MoPdS6Ti in Cm, ultrathin sheet, 2-layer-thick film; PBE+D3(BJ); N(E) within ~0.2 eV of EF 0.225 states/eV per atom
HfTiO4 in Pmc21; DFT (PBEsol); bulk modulus K 46 GPa [observed: HfTiO4 (columbite-type (alpha-PbO2), disordered cations, Pbcn): bulk modulus = 147 GPa (ceramic, 300 K, high-pressure x-ray diffraction)]
Ag5CuSn2 in Pmm2, Ge replacing Sn (GeSn) (site 1 of 2), 25% Ge doping; DFT (PBEsol) (remark: doubtful); N(E) within ~0.4 eV of EF 0.250 states/eV per atom
Ga5AlP6 in Cm, (010) surface, 17.3 Å film; PET-MAD-S 1.6+D3(BJ) (machine-learned potential); γ_surf 1.0 J/m^2
Hf2ZrSe3Te3 in P3m1; DFT (LDA) (remark: doubtful: it includes the strain energy of another functional's geometry); ΔHf -1.1 eV per atom
PdAg2 in C2/m, (100) surface, 9.2 Å film; EAM (force field); γ_surf 1.1 J/m^2
BaBiClSr (110) in P4/mmm, 6.6 Å thick layer; PBE+D3(BJ) (remark: doubtful: it includes the strain energy of another functional's geometry); γ_surf 0.3 J/m^2
Ge2Si2TaTi (110) in F222, 6.3 Å thick layer; DFT (r2SCAN); N(E) within ~0.2 eV of EF 0.510 states/eV per atom
Si2CGe in P3m1, P substituting for Ge, 25% P; DFT (PBEsol); N(E) within ~0.4 eV of EF 0.264 states/eV per atom
W2S3Se in P3m1, V substituting for W (site 2 of 4), 25% V; DFT (LDA) (remark: doubtful: the moment doesn't fit the electron count, so bands are partly filled on this k-mesh); net spin magnetisation per cell 0.531 μ_B; largest on-site spin moment 0.449 μ_B
rock-salt VC in Fm-3m; PET-OMat-S (machine-learned potential); ΔHf -0.5 eV per atom [observed: formation enthalpy = -101.9 kJ/mol (NaCl type)]
Al3Ni2 in R-3m, Pd substituting for Ni, 25% Pd; DFT (PBE) (remark: doubtful); lattice parameter c 31.00 Å